YSc2In2N5 in Immm, Si substituting for N (next to 2 In and 4 Sc), 10% Si; DFT (PBE); unit cell dimension a: 3.363 Å; unit-cell parameter b: 4.849 Å; unit cell dimension c: 16.98 Å; average distance from the dopant site to its 6 nearest neighbors: 2.609 Å; lattice volume change on a per-atom basis: 8.200 %
Cu2ZnSnSe4 in I-42m, Te substituting for Se, 1 in 20; DFT (PBE); unit cell dimension a: 5.788 Å; unit cell dimension c: 11.57 Å; average distance from the dopant site to its 4 nearest neighbors: 2.646 Å; lattice volume change on a per-atom basis: 1.101 %
Mg3ZnN in R-3m; DFT (PBE); unit cell dimension a: 6.062 Å; unit cell dimension c: 7.426 Å
MAX-phase Ti2AlN, Sn substituting for Ti, 1 in 16; DFT (PBEsol); unit cell dimension a: 2.966 Å; unit cell dimension c: 13.79 Å; average distance from the dopant site to its 3 nearest neighbors: 2.516 Å; lattice volume change on a per-atom basis: 2.038 %
Hf4Ni7Ge6 in Im-3m; r2SCAN meta-GGA; unit cell dimension a: 7.839 Å
HfTiN2Cl2 in P2_1/m; PBE+D3(BJ); unit cell dimension a: 8.025 Å; unit-cell parameter b: 3.374 Å; unit cell dimension c: 8.867 Å; mass per unit volume: 5.032 g cm⁻³; mean nearest-neighbour (NN) spacing: 2.187 Å; conventional unit-cell parameter β: 116.6 deg
MgZnTe2 in P3m1; DFT (PBE); unit cell dimension a: 4.473 Å; unit cell dimension c: 7.385 Å; mass per unit volume: 4.475 g cm⁻³; mean nearest-neighbour (NN) spacing: 2.716 Å; shortest interatomic distance: 2.683 Å
CdZn3S4 in P3m1; DFT (PBEsol); unit cell dimension a: 3.856 Å; unit cell dimension c: 12.76 Å
beta-InSe; PBE+D3(BJ); unit cell dimension a: 4.029 Å; unit cell dimension c: 16.89 Å [experiment: a = 4, c = 16.62 Å (powder, X-ray diffraction)]
TiVO4 in I-4m2; DFT (PBEsol); unit cell dimension a: 3.754 Å; unit cell dimension c: 9.388 Å; mass per unit volume: 4.087 g cm⁻³; mean nearest-neighbour (NN) spacing: 1.915 Å; shortest interatomic distance: 1.908 Å
Hf2SnSiO8 in I-4m2; DFT (PBE); unit cell dimension a: 6.747 Å; unit cell dimension c: 6.417 Å; mass per unit volume: 7.183 g cm⁻³; mean nearest-neighbour (NN) spacing: 1.852 Å; average distance between Si and its 4 nearest neighbours: 1.659 Å
NaCl-type SnP, Ni substituting for P, 1 in 16; DFT (PBEsol); unit cell dimension a: 5.488 Å; average distance from the dopant site to its 6 nearest neighbors: 2.611 Å; lattice volume change on a per-atom basis: -1.323 %
NbSn2S6 in P-3m1; PBE+D3(BJ); unit cell dimension a: 3.557 Å; unit cell dimension c: 17.29 Å
TaW, (100) film, about 11 Å thick; DFT (PBEsol); unit cell dimension a: 3.198 Å; unit-cell parameter b: 6.462 Å; mean nearest-neighbour (NN) spacing: 2.689 Å; out-of-plane distance between the outermost atoms: 9.513 Å
Ti2ReB2 in P4/mbm, Cr substituting for Re, 1 in 6; DFT (PBEsol); unit cell dimension a: 5.886 Å; unit cell dimension c: 3.132 Å; average distance from the dopant site to its 12 nearest neighbors: 2.559 Å; lattice volume change on a per-atom basis: -0.739 %
In3Na5O4 in Pmm2, Pb substituting for In (3-fold site), 11.1% Pb; DFT (PBE); unit cell dimension a: 3.653 Å; unit-cell parameter b: 7.512 Å; unit cell dimension c: 8.312 Å; average distance from the dopant site to its 2 nearest neighbors: 2.518 Å; lattice volume change on a per-atom basis: 1.392 %